Calculated properties

With DFT-LDA, we obtain for GeSi7 in Cmm2 a mean atomic volume of 21.4 Å3/atom.
Calculations on InAl₃SbAs₃ in P3m1 with DFT-LDA yield a mean atomic volume of 24.9 Å3/atom.
With DFT (r2SCAN), we obtain for CsAgC₂ in P4₂/mmc a mean atomic volume of 30.3 Å3/atom.
Calculations on Al₄GaN₅ in Immm (-2.4% biaxial strain in the (001) plane) with DFT (PBEsol) yield a mean atomic volume of 8.2 Å3/atom.
Calculations on hexagonal-diamond Ge (+1.5% uniaxial strain along [1-100]) with GFN1-xTB (tight binding) yield a mean atomic volume of 24.5 Å3/atom. As measured, unstrained Ge (Fd-3m) has a volume of 22.64 Å³/atom (298 K, diffraction).
Calculations on NbZr₂C in Cmcm with DFT (PBEsol) yield a mean atomic volume of 16.2 Å3/atom.
With AM05, we obtain for InGa₅As₆ in P31m a mean atomic volume of 23.6 Å3/atom.
Calculations on V2GeO in R3m with DFT-LDA yield a mean atomic volume of 11.0 Å3/atom.
Calculations on YTiSb in P4/nmm with hybrid DFT (HSE06) yield a mean atomic volume of 23.0 Å3/atom.
Calculations on Cs4K2Rb2Se3S in Fmm2 with DFT (PBEsol) yield a mean atomic volume of 42.7 Å3/atom.
With DFT (r2SCAN), we obtain for Ag₃SO₄F in P-43m (at 8 GPa) a mean atomic volume of 12.7 Å3/atom.
With vdW-DF3-opt2, we obtain for TaB₂ in I4₁/amd a mean atomic volume of 9.1 Å3/atom. Experiment gives TaB2 (P6/mmm) a volume of 8.98 Å³/atom (diffraction).